LDA run on TiYAl2O6 (P-3m1), +6.75% shear strain between [1-100] and [0001] (remark: doubtful: the average over energy may be far from the value at the Fermi level itself, and can even change the other way) finished: density of states within about 0.2 eV of the Fermi level = 0.314 states/eV per atom
LDA run on trigonal AsGa3Sb2 (P3m1), (0001) plane strained biaxially by +3%, remaining dimensions unchanged finished: density of states within about 0.2 eV of the Fermi level = 0.044 states/eV per atom, energy relative to the unstrained cell = 19.58 meV/atom, mean in-plane stress, positive in tension = 3.891 GPa
PBEsol run on tetragonal AsCuHg (P4/nmm), external pressure of 6 GPa finished: density of states within about 0.2 eV of the Fermi level = 0.310 states/eV per atom
PBE run on tetragonal NbO6SnSr2 (P4/mmm) finished: density of states within about 0.2 eV of the Fermi level = 0.286 states/eV per atom
PBEsol run on orthorhombic BFe3 (Cmcm), constrained to the Re3B lattice finished: density of states within about 0.2 eV of the Fermi level = 0.772 states/eV per atom, spin polarisation near the Fermi level = -42.04 %, largest spin moment on one atom = 2.625 μB
r2SCAN run on hexagonal HPZn2 (P-6m2), external pressure of 2 GPa (remark: doubtful: the average over energy may be far from the value at the Fermi level itself, and can even change the other way) finished: density of states within about 0.2 eV of the Fermi level = 0.032 states/eV per atom
LDA (VWN) run on Ti3CN2 (Immm) finished: density of states within about 0.2 eV of the Fermi level = 0.367 states/eV per atom
r2SCAN run on trigonal HfTe6TiZr (P3m1) finished: density of states within about 0.2 eV of the Fermi level = 0.321 states/eV per atom
AM05 run on cubic O3RuSr (Pm-3m) finished: density of states within about 0.2 eV of the Fermi level = 0.690 states/eV per atom, spin polarisation near the Fermi level = 11.29 %, largest spin moment on one atom = 0.611 μB; vs lab value: O3RuSr (perovskite, Pnma): ordered moment = 1.4 μB (for Ru, neutron diffraction)
optB88-vdW run on ZrTe2 (P-3m1) finished: density of states within about 0.2 eV of the Fermi level = 0.290 states/eV per atom, mean Fermi velocity = 4.166 10⁵ m/s
PBE run on monoclinic B8CrFe (P2/m), (001) in-plane biaxial strain of +1.2% (remark: doubtful: the average over energy may be far from the value at the Fermi level itself, and can even change the other way) finished: density of states within about 0.2 eV of the Fermi level = 0.175 states/eV per atom
PBE run on tetragonal CoRu (P4/nmm), constrained to the CoFe lattice finished: density of states within about 0.2 eV of the Fermi level = 1.282 states/eV per atom, mean Fermi velocity = 3.990 10⁵ m/s
PBE run on cubic Ca2MgO6Os (Fm-3m) finished: density of states within about 0.2 eV of the Fermi level = 0.339 states/eV per atom, spin polarisation near the Fermi level = 59.97 %, largest spin moment on one atom = 0.811 μB
optB88-vdW run on AuCuO4 (Amm2), at 1 GPa finished: density of states within about 0.2 eV of the Fermi level = 0.632 states/eV per atom
r2SCAN run on Zr6MnTe2 (P-62m), +3% biaxial strain in the (10-10) plane finished: density of states within about 0.2 eV of the Fermi level = 0.611 states/eV per atom, spin polarisation near the Fermi level = -10.20 %, largest spin moment on one atom = 2.779 μB
PBEsol run on tetragonal Al2CoPt (P4/mmm), constrained to the CoNiAl2 lattice finished: density of states within about 0.2 eV of the Fermi level = 0.407 states/eV per atom, mean Fermi velocity = 5.447 10⁵ m/s, spin polarisation near the Fermi level = 3.19 %, largest spin moment on one atom = 0.671 μB
r2SCAN run on rhombohedral AgCrSeTe (R3m), (0001) in-plane biaxial strain of -3% finished: density of states within about 0.2 eV of the Fermi level = 0.447 states/eV per atom, mean Fermi velocity = 4.186 10⁵ m/s, spin polarisation near the Fermi level = 84.05 %, largest spin moment on one atom = 3.434 μB
PBE+D3(BJ) run on PtTe2 (P-3m1), at 3 GPa finished: density of states within about 0.2 eV of the Fermi level = 0.416 states/eV per atom, Drude plasma energy (mean over directions) = 5.276 eV, Drude plasma energy (in the basal plane) = 5.555 eV, resistivity times mean free path, ρλ (mean over directions) = 14.70 10⁻¹⁶ Ω m², resistivity times mean free path, ρλ (in the basal plane) = 13.70 10⁻¹⁶ Ω m², resistivity times mean free path, ρλ (along c) = 17.21 10⁻¹⁶ Ω m²; vs lab value: PtTe2 (P-3m1): plasma energy = 3.43 eV (in the basal plane, at 10 K, from infrared reflectivity, on a single crystal)
PBEsol run on tetragonal N2NbTi (P4/mmm) finished: density of states within about 0.2 eV of the Fermi level = 0.471 states/eV per atom, mean Fermi velocity = 7.599 10⁵ m/s
PBEsol run on rhombohedral Ag3InO2 (R-3m), external pressure of 7.5 GPa finished: density of states within about 0.2 eV of the Fermi level = 0.193 states/eV per atom
PBE run on In3PSb2 (I4/mmm), at 1 GPa finished: density of states within about 0.2 eV of the Fermi level = 0.595 states/eV per atom
PBEsol run on Sb2GaP2As (P3m1), on the lattice of In2GaP2As finished: density of states within about 0.2 eV of the Fermi level = 0.487 states/eV per atom
revPBE run on rhombohedral BiCu (R-3m) finished: density of states within about 0.2 eV of the Fermi level = 0.469 states/eV per atom, mean Fermi velocity = 11.74 10⁵ m/s
WC run on NiCuAl (P3m1) finished: density of states within about 0.2 eV of the Fermi level = 0.457 states/eV per atom
PBE run on tetragonal CeLaTa2Te2 (P4mm) finished: density of states within about 0.2 eV of the Fermi level = 1.586 states/eV per atom
LDA run on rhombohedral Sc2SeTe2 (R-3m) finished: density of states within about 0.2 eV of the Fermi level = 0.134 states/eV per atom, shear modulus (Hill average) = 27.69 GPa, Young's modulus (Hill average) = 67.65 GPa, elastic constant C11 = 91.81 GPa, elastic constant C12 = 20.21 GPa, elastic constant C13 = 19.75 GPa
AM05 run on Ga3Al (I4/mmm) finished: density of states within about 0.2 eV of the Fermi level = 0.403 states/eV per atom, mean Fermi velocity = 14.49 10⁵ m/s
LAK run on rutile-type O2W (remark: doubtful) finished: density of states within about 0.2 eV of the Fermi level = 0.239 states/eV per atom
PBE run on orthorhombic AlCuGa (Fmmm), (001) in-plane biaxial strain of +3% finished: density of states within about 0.2 eV of the Fermi level = 0.350 states/eV per atom
PBEsol run on hexagonal C5TaW4 (P-6m2), (0001) plane strained biaxially by +4.5%, remaining dimensions unchanged finished: density of states within about 0.2 eV of the Fermi level = 0.294 states/eV per atom, energy relative to the unstrained cell = 108.6 meV/atom, mean in-plane stress, positive in tension = 33.27 GPa
optB88-vdW run on C15 ZrZn2 (Fd-3m), at 5 GPa finished: density of states within about 0.2 eV of the Fermi level = 1.245 states/eV per atom
PW91 run on tetragonal BeCu2Ni (P4/mmm) finished: density of states within about 0.2 eV of the Fermi level = 0.279 states/eV per atom, mean Fermi velocity = 6.519 10⁵ m/s